r2SCAN gives w-boron nitride (P6₃mc, #186) an electron band mass of 0.41 m0.
PBEsol gives CuAuNiGa (F-43m) (remark: doubtful: it includes the strain energy of another functional's geometry) an enthalpy of formation of -0.1 eV atom⁻¹.
r2SCAN gives SnZnO₂ (P3m1, #156) (remark: doubtful: it includes the strain energy of another functional's geometry) an enthalpy of formation of -1.2 eV atom⁻¹.
r2SCAN gives marcasite FeS2 (Pnnm) an average volume per atom of 14 Å3/atom. Experiment gives it a volume of 13.61 Å³/atom (diffraction).
PBE gives Ag7MnAs4 (P-42m) (at 1 GPa) an average volume per atom of 21 Å3/atom.
PBEsol predicts that KNaTa₂O₆ (P4/mmm, #123) (remark: doubtful) has a lowest ω_opt(Γ) (< 0 if imaginary) of -32.21 1/cm.
LDA predicts that zinc metasilicate (R32, #155) (+2% isotropic strain within the (0001) plane) has a calculated min. direct gap of 3.074 eV.
HSE06 predicts that TlSe-type In₀.₅Ga₀.₅Se (+0.75% isotropic strain within the (110) plane) has a calculated band gap Eg of 0.3 eV.
MACE-MPA-0 (machine-learned potential) gives lanthanum(III) oxide (P6/mmm, #191) (-2% isotropic strain within the (0001) plane) a strain energy Es of 9.698 meV per atom and a half-trace of the in-plane stress tensor (compression negative) of -3.460 GPa.
PBE+D3(BJ) gives VSeTe (P-6m2, #187) an average volume per atom of 21 Å3/atom.
r2SCAN gives CoPtSi2 (P4/mmm) a DOS near EF (about ±0.2 eV) of 0.605 states/eV per atom and a mean magnitude of the group velocity on the Fermi surface of 4.873 10⁵ m/s.
PBE predicts that AgAlSSe (R3m, #160) (-1.5% isotropic strain within the (0001) plane) has an average volume per atom of 24 Å3/atom.
PBE gives Ti2NBr (Pmm2) an enthalpy of formation of -0.8 eV atom⁻¹.
GFN1-xTB (tight binding) predicts that CoNiSi₄ (R-3m, #166) (uniaxially strained by +1% along [1-100], zero transverse strain) has a strain energy Es of 0.845 meV per atom and a uniaxial stress (tension positive) of 1.766 GPa.
PBE gives ordered Ga₀.₅Al₀.₅P (R3m, #160) (ε_[1-100] = +3%, uniaxial) a unit cell dimension a of 3.974 Å, a c-axis lattice parameter of 18.97 Å, a density of 3.106 g/cc, a ⟨dNN⟩ of 2.386 Å, a minimum first-shell distance around Al of 2.382 Å and a first-shell Al bond distance (max.) of 2.413 Å.
LDA predicts that CuAgIn₅Sn (P4mm, #99) (at 1.5 GPa) (remark: doubtful) has a DOS near EF (about ±0.2 eV) of 0.350 states/eV per atom.